Computed values

With r²SCAN, we obtain for Ir2Si3 in P6_3/mmc a total magnetic moment per atom of 0.00 μB/atom. Calculations on tetragonal inverse spinel Mg2O4Sn (elements: metals) with r²SCAN yield a lowest antisite pair formation energy of 1.02 eV. Calculations on Al3SSe2 in C2/m with HSE yield a total magnetic moment per atom of 0.00 μB/atom. With HSEsol, we obtain for Ba16Ag15SiSb15Te in Amm2 a density of 6.50 g cm⁻³ and a ΔE vs. competing phases of 68 meV per atom. Calculations on Au2Cs2Te4Ti in P4_2/mcm with r2SCAN+rVV10 yield a formation energy from the elements of -0.83 eV/atom. With GGA-PBEsol, we obtain for the (001) face of Ni2RhSb3Y3 in Imm2 (treated as non-magnetic) a surface energy σ of 1.27 J/m². Experiment gives O3SnTi (R-3) a band gap of 1.82 eV (powder, diffuse reflectance). Calculations on O3SnTi in P6_322 with HSE yield a calculated band gap of 1.69 eV. Calculations on NdRuSi in P4/nmm (face: (0 0 1)) with r2SCAN+rVV10 yield an area fraction of {001} facets in the Wulff shape of 47 %.